[r2SCAN] strontium gallium sulfide (SrGa2S4) in Fddd: electronic contribution to the dielectric constant = 4.83, phonon contribution to the static permittivity = 3.86, RI = 2.20, linear birefringence = 0.218, R (below E_g) = 0.140, optical polarizability = 22.2 Å³ per formula unit
[r2SCAN] MgMoN2 in P6_3/mmc: electronic contribution to the dielectric constant = 11.2, phonon contribution to the static permittivity = 4.08, RI = 3.34, linear birefringence = 1.187, R (below E_g) = 0.291, optical polarizability = 7.11 Å³ per formula unit
[HSE06] AgZn3(CO3)4 in C2: electronic contribution to the dielectric constant = 4.21, RI = 2.05, linear birefringence = 0.510, R (below E_g) = 0.119, optical polarizability = 25.1 Å³ per formula unit
[HSE06] yttrium sesquioxide (Y2O3) in R-3c: electronic contribution to the dielectric constant = 3.66, RI = 1.91, linear birefringence = 0.046, R (below E_g) = 0.098, optical polarizability = 8.17 Å³ per formula unit [measured: Y2O3 (Ia-3): electronic permittivity = 3.64, refractive index = 1.89 (polycrystal, at 1060 nm)]
[HSE06] LiLa2SbO6 in P2_1/c: electronic contribution to the dielectric constant = 3.93, RI = 1.98, linear birefringence = 0.033, R (below E_g) = 0.109, optical polarizability = 15.2 Å³ per formula unit
[r2SCAN and r2SCAN+rVV10] Ca3TeSe2 in P-3m1: electronic contribution to the dielectric constant = 5.45, phonon contribution to the static permittivity = 5.63, RI = 2.33, linear birefringence = 0.013, R (below E_g) = 0.160, optical polarizability = 23.7 Å³ per formula unit
[HSE06] magnesium chloroaluminate (MgAl2Cl8) in C2/c: electronic contribution to the dielectric constant = 2.59, RI = 1.61, linear birefringence = 0.043, R (below E_g) = 0.054, optical polarizability = 23.0 Å³ per formula unit
[HSE06] Li3CrF6 in Pna2_1: electronic contribution to the dielectric constant = 2.14, RI = 1.46, linear birefringence = 0.030, R (below E_g) = 0.035, optical polarizability = 6.51 Å³ per formula unit
[HSE06] CaAu2F8 in P4/mcc: electronic contribution to the dielectric constant = 2.32, RI = 1.52, linear birefringence = 0.049, R (below E_g) = 0.043, optical polarizability = 12.9 Å³ per formula unit
[HSE06] Sr2LaRhO6 in P2_1/c: electronic contribution to the dielectric constant = 5.76, RI = 2.40, linear birefringence = 0.057, R (below E_g) = 0.169, optical polarizability = 21.4 Å³ per formula unit
[r2SCAN+rVV10 and HSE06] caesium hexachlororuthenate(IV) (Cs2RuCl6) in Fm-3m: electronic contribution to the dielectric constant = 3.22, phonon contribution to the static permittivity = 1.89, RI = 1.80, linear birefringence = 0.000, R (below E_g) = 0.081, optical polarizability = 26.3 Å³ per formula unit
[HSE06] SrPdWO6 in P312: electronic contribution to the dielectric constant = 4.73, RI = 2.18, linear birefringence = 0.581, R (below E_g) = 0.137, optical polarizability = 16.7 Å³ per formula unit
[HSE06] manganotantalite (manganese(II) tantalate): electronic contribution to the dielectric constant = 4.39, RI = 2.09, linear birefringence = 0.071, R (below E_g) = 0.125, optical polarizability = 13.5 Å³ per formula unit [measured: size of the birefringence = 0.15 (manganotantalite, single crystal, at 589 nm)]
[HSE06] YNbRh2Sb2 in Pmn2_1: electronic contribution to the dielectric constant = 15.5, RI = 3.94, linear birefringence = 0.012, R (below E_g) = 0.354, optical polarizability = 25.2 Å³ per formula unit
[HSE06] Sr2CaWO6 in Pmmn: electronic contribution to the dielectric constant = 3.74, RI = 1.93, linear birefringence = 0.036, R (below E_g) = 0.101, optical polarizability = 16.2 Å³ per formula unit
[r2SCAN and r2SCAN+rVV10] Y4Te2SeS4 in C2/m: electronic contribution to the dielectric constant = 6.97, phonon contribution to the static permittivity = 8.62, RI = 2.64, linear birefringence = 0.164, R (below E_g) = 0.203, optical polarizability = 46.3 Å³ per formula unit
[HSE06] defect chalcopyrite manganese gallium sulfide: electronic contribution to the dielectric constant = 5.12, RI = 2.26, linear birefringence = 0.013, R (below E_g) = 0.150, optical polarizability = 21.1 Å³ per formula unit
[r2SCAN] CaGaF5 in C2/c: electronic contribution to the dielectric constant = 2.06, phonon contribution to the static permittivity = 4.30, RI = 1.43, linear birefringence = 0.005, R (below E_g) = 0.032, optical polarizability = 6.08 Å³ per formula unit
[HSE06] BaCu2ZrS4 in I222: electronic contribution to the dielectric constant = 5.62, RI = 2.37, linear birefringence = 0.132, R (below E_g) = 0.165, optical polarizability = 28.0 Å³ per formula unit
[HSE06] ZnNi2WO6 in R3: electronic contribution to the dielectric constant = 4.75, RI = 2.18, linear birefringence = 0.075, R (below E_g) = 0.138, optical polarizability = 14.0 Å³ per formula unit
[HSE06] BaBi2O6 in P-31m: electronic contribution to the dielectric constant = 3.76, RI = 1.94, linear birefringence = 0.275, R (below E_g) = 0.102, optical polarizability = 18.0 Å³ per formula unit
[r2SCAN+rVV10 and HSE06] copper(II) hexafluoroantimonate (CuSb2F12) in P-1: electronic contribution to the dielectric constant = 2.20, phonon contribution to the static permittivity = 2.43, RI = 1.48, linear birefringence = 0.020, R (below E_g) = 0.038, optical polarizability = 13.0 Å³ per formula unit
[HSE06] MnTaVO6 in P-31c: electronic contribution to the dielectric constant = 6.36, RI = 2.52, linear birefringence = 0.349, R (below E_g) = 0.187, optical polarizability = 15.3 Å³ per formula unit
[r2SCAN] SrAg2SiS4 in I222: electronic contribution to the dielectric constant = 5.74, phonon contribution to the static permittivity = 6.58, RI = 2.40, linear birefringence = 0.212, R (below E_g) = 0.169, optical polarizability = 25.7 Å³ per formula unit
[HSE06] CaGeS2 in Pmc2_1: electronic contribution to the dielectric constant = 8.94, RI = 2.99, linear birefringence = 0.627, R (below E_g) = 0.249, optical polarizability = 14.7 Å³ per formula unit
[r2SCAN] (NH4)2NaRh(NO2)6 in Fm-3 (remark: has imaginary modes): electronic contribution to the dielectric constant = 3.00, RI = 1.73, linear birefringence = 0.000, R (below E_g) = 0.072, optical polarizability = 27.7 Å³ per formula unit, max. polar LO freq. = 3516 cm^-1 [measured: refractive index = 1.68]
[r2SCAN] Ga2GeO4 in Ama2: electronic contribution to the dielectric constant = 3.55, phonon contribution to the static permittivity = 5.59, RI = 1.88, linear birefringence = 0.098, R (below E_g) = 0.094, optical polarizability = 11.3 Å³ per formula unit
[HSE06] SrCaN4 in C2: electronic contribution to the dielectric constant = 7.53, RI = 2.74, linear birefringence = 0.668, R (below E_g) = 0.217, optical polarizability = 13.9 Å³ per formula unit
[r2SCAN] sodium lithium carbonate (NaLiCO3) in P-62m (remark: has imaginary modes): electronic contribution to the dielectric constant = 2.24, RI = 1.50, linear birefringence = 0.143, R (below E_g) = 0.039, optical polarizability = 4.60 Å³ per formula unit, max. polar LO freq. = 1589 cm^-1 [measured: NaLiCO3 (triclinic): size of the birefringence = 0.126 (single crystal, approximate)]
[r2SCAN] AgCd2GaS4 in I-42m: electronic contribution to the dielectric constant = 5.80, phonon contribution to the static permittivity = 3.34, RI = 2.41, linear birefringence = 0.034, R (below E_g) = 0.171, optical polarizability = 27.5 Å³ per formula unit
[r2SCAN] NaCuZrS3 in Cmcm: electronic contribution to the dielectric constant = 7.80, phonon contribution to the static permittivity = 33.4, RI = 2.79, linear birefringence = 0.828, R (below E_g) = 0.223, optical polarizability = 19.5 Å³ per formula unit
[HSE06] perovskite potassium zinc trifluoride in Pm-3m: electronic contribution to the dielectric constant = 2.19, RI = 1.48, linear birefringence = 0.000, R (below E_g) = 0.037, optical polarizability = 4.48 Å³ per formula unit [measured: electronic permittivity = 2.17 (single crystal, infrared reflectivity at room temperature), refractive index = 1.53 (at 589 nm)]